Simulation summary

Q: What does r²SCANh give for tetragonal scheelite BiVO$_4$?
A: The a-axis length is 5.106 Å and the cell length c is 11.599 Å.
As measured, BiVO4 (I41/a) has a = 5.147, c = 11.722 Å (tetragonal scheelite type).

Task: estimate the G0W0@r²SCAN result for β-K2SO4-type Ba$_2$SiO$_4$ (on the r2SCAN structure).
Answer: calculated minimum direct energy gap 7.44 eV

Task: estimate the LAK result for orthorhombic YF$_3$.
Answer: ΔH$_f$ -4.6 eV/atom
Experiment gives it a formation enthalpy of -1718.8 kJ/mol (298 K).

Q: What does r²SCAN with independent particles and G0W0's gap, where absorption reaches 1 per μm give for beta-PbF$_2$ (on the r2SCAN structure) (remark: by direct transitions alone, 0.16 eV above the indirect gap)?
A: The calculated optical (excitonic) gap is 7.29 eV.
In the lab, PbF2 (Fm-3m) shows a band gap of 5.84 eV (298 K, reflectance).

Q: What does vdW-DF3-opt2 give for cubic Dy$_2$O$_3$?
A: The a-axis length is 10.598 Å.
Experimentally, it has a = 10.65 Å (D5_3 (bixbyite type), diffraction).

Task: estimate the G0W0 and the Bethe-Salpeter equation, for the lowest exciton, which may be dark or indirect result for Pd$_3$P$_2$S$_8$ in P$\bar{3}$m1 (on the r2SCAN+rVV10 structure) (remark: estimated for the indirect exciton, with the direct one at 2.33 eV).
Answer: calculated optical (excitonic) gap 2.23 eV
Measurements on it find an optical gap of 2.2 eV (trigonal, approximate).

Task: estimate the PBE0 result for chalcopyrite CdSnAs2 in I-42d.
Answer: calculated minimum direct energy gap 0.76 eV
When it is measured, the band gap is 0.26 eV.

Q: What does G0W0@r²SCAN give for Y2Mo4O15 in P21/c (on the r2SCAN structure)?
A: The calculated energy band gap is 5.8 eV.
Experiment gives Y2Mo4O15 (P21/c) a band gap of 3.5 eV (monoclinic, powder, UV-vis diffuse reflectance).

Q: What does BEEF-vdW give for Mn5Si3-type Ti$_5$Si$_3$?
A: The a-axis length is 7.459 Å and the cell length c is 5.115 Å.
Experiment gives it a = 7.448 Å (Mn5Si3 type).

Task: estimate the vdW-DF3-opt2 result for Co$_2$Si in Pnma.
Answer: a-axis length 4.851 Å, cell length b 3.690 Å and cell length c 7.009 Å
When it is measured, a = 4.906, b = 3.729, c = 7.09 Å (powder, Guinier X-ray diffraction, on the paper's own axes).

Q: What does r²SCANh give for Cs$_2$CdGe$_3$Se$_8$ in P2$_1$2$_1$2$_1$?
A: The a-axis length is 7.790 Å, the cell length b is 13.219 Å and the cell length c is 17.928 Å.
In experiments on it, a = 7.705, b = 12.682, c = 17.821 Å (293 K, diffraction, on the paper's own axes).

Q: What does MS2 give for rutile TiO$_2$ in P4$_2$/mnm?
A: The volume is 10 Å³ per atom.
Experimentally, it has a volume of 10.41 Å³/atom (diffraction).

Task: estimate the PBE0 result for Li2O in Fm-3m (on the r2SCAN structure).
Answer: calculated minimum direct energy gap 7.89 eV

Task: estimate the r²SCAN+D4 result for In$_4$Te$_3$ in Pnnm.
Answer: volume 33 Å³ per atom
Experimentally, it has a volume of 31.62 Å³/atom (diffraction).

Task: estimate the MS2 result for L12 PtCu$_3$.
Answer: ΔH$_f$ -0.1 eV/atom
As measured, it has a formation enthalpy of -43.2 kJ/mol.

Task: estimate the revPBE+D3 result for orthorhombic perovskite NaMnF$_3$.
Answer: C$_{33}$ 84.4 GPa, C$_{44}$ 21.4 GPa and C$_{66}$ 24.9 GPa